Calculated properties

Q: What does DFT-PBE give for LaYPt₄Ga₄ (No. 99) (at 4 GPa) (remark: doubtful)?
A: The electronic density of states at the Fermi level N(E_F) is 0.590 states/eV per atom.

In the lab, unstrained GeO2 (P42/mnm) shows a volume of 9.26 Å³/atom (diffraction).
Q: What does DFT (LDA) give for rutile GeO₂ (-2% [100] uniaxial strain)?
A: The volume is 9.0 Å3/atom.

Q: What does DFT-PBE give for Ti3VO8 (Cm) (-1.5% biaxial strain in the (001) plane)?
A: The maximum spin magnetic moment on a single atom is 0.875 Bohr magnetons, the strain energy E_s is 5.425 meV per atom and the mean biaxial stress (tension positive) is -4.487 GPa.

Q: What does DFT-PBE give for La₂MnAlO₆ (No. 123) (at 8 GPa)?
A: The net magnetic moment μ is 0.35 μB/atom.

Q: What does DFT-PBE give for AuInAl (No. 216)?
A: The bulk modulus B is 77 GPa.

Q: What does MACE-MPA-0 (machine-learned potential) give for Rh₂Ni (No. 164)?
A: The lowest zone-center optical phonon frequency (negative if imaginary) is 102.3 cm⁻¹.

Q: What does DFT-PBEsol give for ZnWO₃ (No. 167)?
A: The average DOS within approximately ±0.2 eV of the Fermi level is 0.383 states/eV per atom.

Q: What does Stillinger-Weber (force field) give for CdHgTe₂ (No. 115) (+2% [100] uniaxial strain)?
A: The lowest zone-center optical phonon frequency (negative if imaginary) is 63.15 cm⁻¹.

Q: What does rigid-ion Morse (force field) give for Mn2CoO3 (Immm)?
A: The volume is 10.5 Å3/atom.

Q: What does DFT-PBE give for Cs₂GeCl₃I₃ (No. 160) (+0.75% [0001] uniaxial strain)?
A: The volume is 41.4 Å3/atom.

Q: What does PBEsol+D3(BJ) give for NaLiCu₂Se₂ (No. 71)?
A: The calculated energy gap is 0.80 eV.

Q: What does WC give for CoCuSn₂ (No. 58)?
A: The enthalpy of formation is 0.02 eV/atom.

Task: estimate the PBE+D4 result for Ga3AlN4 (R-3m) (+1.5% biaxial strain in the (0001) plane, other dimensions held).
Answer: harmonic average of the effective mass of holes over crystal directions 0.714 m_0

In the lab, unstrained AlAs (F-43m) shows a volume of 22.67 Å³/atom (diffraction).
Task: estimate the WC result for zincblende AlAs (No. 216) ((001) biaxial strain, ε = -0.5%).
Answer: volume 22.8 Å3/atom

When CuRhO2 (R-3m) is measured, the volume is 11.71 Å³/atom (diffraction).
Task: estimate the DFT-PBEsol result for delafossite CuRhO₂.
Answer: volume 11.7 Å3/atom

Q: What does DFT-PBE give for NaMnAsO₄ (No. 62) (+3.6% shear deformation between [010] and [100]) (remark: not the ground state)?
A: The average nearest-neighbor distance is 1.865 Å, the shortest center-to-vertex distance in the As coordination polyhedron is 1.703 Å and the distance from As to its farthest first-shell neighbor is 1.740 Å.